{"formula": "AgCuS", "sg": "Cmcm", "xc": "DFT-PBE", "lattice constant a [Å]": 3.973, "b-axis lattice constant [Å]": 6.839, "c [Å]": 8.470, "lab value": "a = 4.06, b = 6.66, c = 7.99 Å (diffraction, on the paper's own axes)"}
{"formula": "MgZnO₂", "sg": "Pmn2₁", "case": "Al at the Zn position (Al_Zn), substituted fraction x = 1/8", "xc": "DFT-PBEsol", "lattice constant a [Å]": 3.259, "b-axis lattice constant [Å]": 5.471, "c [Å]": 5.545, "⟨d⟩ from the doped site to its 4 NNs [Å]": 1.802, "relative change in mean atomic volume [%]": 0.077}
{"formula": "MgCd2S3", "sg": "Pmn21", "xc": "DFT-r2SCAN", "lattice constant a [Å]": 4.105, "b-axis lattice constant [Å]": 12.33, "c [Å]": 5.797}
{"formula": "SrSi₂", "sg": "P-3m1", "xc": "DFT-PBEsol", "lattice constant a [Å]": 3.961, "c [Å]": 5.023}
{"formula": "Al2NP", "sg": "R3m", "xc": "PBE+D3(BJ)", "lattice constant a [Å]": 3.446, "c [Å]": 17.37}
{"formula": "NiAgIn₃", "sg": "P3m1", "xc": "DFT-PBE", "lattice constant a [Å]": 4.643, "c [Å]": 5.535, "mass per unit volume [g/cm^3]": 8.212, "average nearest-neighbour interatomic distance [Å]": 2.739, "smallest interatomic separation [Å]": 2.713}
{"formula": "Al₄SbP₃", "sg": "P-43m", "case": "Sn at the Sb position (Sn_Sb), substituted fraction x = 1/4", "xc": "DFT-PBEsol", "lattice constant a [Å]": 5.644, "⟨d⟩ from the doped site to its 4 NNs [Å]": 2.566, "relative change in mean atomic volume [%]": 0.119}
{"formula": "InGaSe₂", "sg": "R3m", "case": "Pb at the Ga position (Pb_Ga), with 25% lead", "xc": "PBE+D3(BJ)", "lattice constant a [Å]": 3.984, "c [Å]": 24.59, "⟨d⟩ from the doped site to its 4 NNs [Å]": 2.850, "relative change in mean atomic volume [%]": 5.034}